First-principles data

Compound, Space group, Theory, Atomic volume [Å^3/atom], observed
Ag5IO6, R-3c, optB86b-vdW, 13.7, volume 13.63 Å³/atom (diffraction)